{"compound": "scheelite-type zirconium(IV) silicate", "system": "biaxially strained by +0.8% in the (001) plane", "lab value": "unstrained ZrSiO4 (I41/a): volume 10.09 Å³/atom (diffraction)", "method": "HSE06", "average volume per atom [Å³ per atom]": 10}
{"compound": "In3Au4Sn", "space_group": "Im-3m", "method": "revTPSS", "density of states N(E) averaged over approximately E_F ± 0.2 eV [states/eV per atom]": 0.385}
{"compound": "Sc6N3SO2", "space_group": "C2/m", "method": "r²SCAN", "density of states N(E) averaged over approximately E_F ± 0.4 eV [states/eV per atom]": 0.284, "ω_max(Γ) of the simulation cell [1/cm]": 574.1, "ΔE_mix vs. R-3m Sc2NO and R-3m Sc2NS [meV per atom]": 80.02}
{"compound": "HfFe5", "space_group": "F-43m", "system": "P = 5 GPa", "method": "HISS", "net spin moment [Bohr magnetons per atom]": 2.0}
{"compound": "ordered ZnS0.5Se0.5", "space_group": "P-4m2", "system": "P = 3 GPa", "method": "r²SCAN", "remark": "without LO-TO splitting", "highest Γ-point phonon frequency [1/cm]": 333}
{"compound": "Ti3Cu", "space_group": "Fm-3m", "method": "r2SCAN+SOC", "remark": "doubtful: the cells may be in different spin or electronic states, so their differences needn't come from the stated change", "net spin moment [Bohr magnetons per atom]": 1.1}
{"compound": "trinickel disulphide (Ni3S2)", "space_group": "R32", "lab value": "highest zone-centre phonon 351 cm⁻¹ (Raman)", "method": "MACE-MPA-0 (machine-learned potential)", "remark": "without LO-TO splitting", "highest Γ-point phonon frequency [1/cm]": 275}
{"compound": "CuSn", "space_group": "P21/m", "method": "HSE06", "density of states N(E) averaged over approximately E_F ± 0.2 eV [states/eV per atom]": 0.281, "avg. Fermi velocity v_F [10⁵ m/s]": 12.07}